Simulation summary

La3CuSnS7 (space group P63) by r²SCAN => E_form -1.80 eV atom⁻¹
Sc2Pd (space group Fd-3m) by r²SCAN => volume per atom 20.1 Å³ per atom
Pm3Al (space group P63/mmc) by r²SCAN => ρ_calc 6.66 g/cc, energy relative to competing phases -10 meV/atom, total DOS at the Fermi energy 0.92 per eV per atom
cubic ZrO2 (space group Fm-3m) by HSE => calculated min. direct gap 5.40 eV, calculated band gap with SOC 5.00 eV [observed: band gap = 5.8 eV (cubic fluorite, indirect); ZrO2 (monoclinic, P21/c): smallest direct gap = 5.3 eV (electron energy loss spectroscopy)]
CaTm2Se4 (001) (space group Pnma) by r²SCAN => surface energy 0.41 J/m2
TaNb2Au (space group Cmmm) by r²SCAN => E_form -0.12 eV atom⁻¹
Pb4SeS3 (12-38) (space group R-3m) by r2SCAN+rVV10 => surface energy 0.43 J/m2
SrPr4Sn15 (space group P4/mmm) by r²SCAN => volume per atom 27.5 Å³ per atom
BiAsS3 (space group Pna21) by r²SCAN => volume per atom 26.2 Å³ per atom
FeB-type manganese monoboride (110) (space group Pnma) by r²SCAN => surface energy 2.82 J/m2
CuHg2AlS4 (space group I-4), interstitial nickel atom (Ni(i)) by the study of a defect in HSE06 (with r2SCAN's lattice and size correction) => donor ionisation energy EC − ED calculated with HSE06 0.11 eV, HSE06 energy separation between the deepest defect level and the nearest band edge 0.11 eV
Ba2BiFeS5 (space group Pnma) by r2SCANh => E_form -1.48 eV atom⁻¹
SrLaAuS3 (space group Cmcm) by r2SCAN+rVV10, without spin-orbit coupling, over all directions => average electron effective mass 0.34 mₑ
Sb2S6O21 (space group P-1) by HSE06+D3 => net magnetization 0.00 μ_B/atom
TiVO3 (space group R3c) by r²SCAN => shear modulus 87 GPa, elastic modulus (E) 231 GPa
Sc2Se2S (space group Fddd), no spin by r2SCAN+rVV10 => calculated min. direct gap 1.03 eV
melilite-type Ba2MgGe2O7 by r2SCAN+rVV10 => energy of the next band above the CBM at the same k-point, relative to the CBM 1.97 eV, smallest energy separation to the next band among states near the valence band maximum 0.00 eV, hole effective mass in the lightest direction 6.62 mₑ, highest hole effective mass in any crystal direction 14.65 mₑ, depth of the highest opposite-spin valence state below the valence band maximum 0.00 eV, VB1–VB2 splitting at the VBM 0.00 eV
La27CrIr17 (space group P1) by r²SCAN => ρ_calc 9.67 g/cc, energy relative to competing phases 43 meV/atom, cohesion energy 5.80 eV atom⁻¹, total DOS at the Fermi energy 0.76 per eV per atom
Hf3ZrO8 (space group I-42m) by r2SCAN+rVV10 => ρ_calc 9.46 g/cc, energy relative to competing phases 37 meV/atom, cohesion energy 7.88 eV atom⁻¹
Sc6MoO12 (space group R-3) by r²SCAN => bulk modulus 179 GPa
MgCdZn2Se4 (103) (space group I-42m) by r2SCAN+rVV10 => surface energy 0.67 J/m2
CaAg2Bi2 (010) (space group Cmcm) by RPBE => adsorption energy of atomic nitrogen at the GGA-RPBE level 1.71 eV
Y3C2 (space group P-3m1) by r²SCAN => ρ_calc 4.54 g/cc, energy relative to competing phases 10 meV/atom, cohesion energy 5.94 eV atom⁻¹, total DOS at the Fermi energy 0.32 per eV per atom
InNbO3 (space group C2/m) by HSE => calculated min. direct gap 2.47 eV, calculated band gap with SOC 2.36 eV
IrSi3P3 (space group P1) by r2SCAN+rVV10 => volume per atom 16.6 Å³ per atom
Mn4Fe3Al (space group C2/m) by r²SCAN => ρ_calc 6.58 g/cc, energy relative to competing phases 87 meV/atom, cohesion energy 3.82 eV atom⁻¹, total DOS at the Fermi energy 0.48 per eV per atom
Y4Zr3O12 (space group P-1) by r²SCAN => shear modulus 81 GPa, elastic modulus (E) 210 GPa
1T-tantalum disulfide (space group P-3m1) by r2SCAN+D4 => shear modulus 31 GPa, elastic modulus (E) 75 GPa
NdNi2Al3 (space group P6/mmm), neutral nickel monovacancy (V(Ni)) by r²SCAN (remark: 4f moments left out) => total magnetic moment change ΔM upon vacancy formation 0.00 Bohr magnetons
Hg3CdSe4 (space group Pmn21) by HSE06+D3 => calculated min. direct gap 0.34 eV, calculated band gap with SOC 0.22 eV, ρ_calc 7.62 g/cc, energy relative to competing phases 8 meV/atom
RbKTeO3 (space group P-3) by HSE => calculated VBM–CBM gap 4.75 eV
zinc-blende magnesium telluride by HSE => calculated VBM–CBM gap 3.26 eV [observed: band gap = 3.4 eV (zincblende, direct, low temperature)]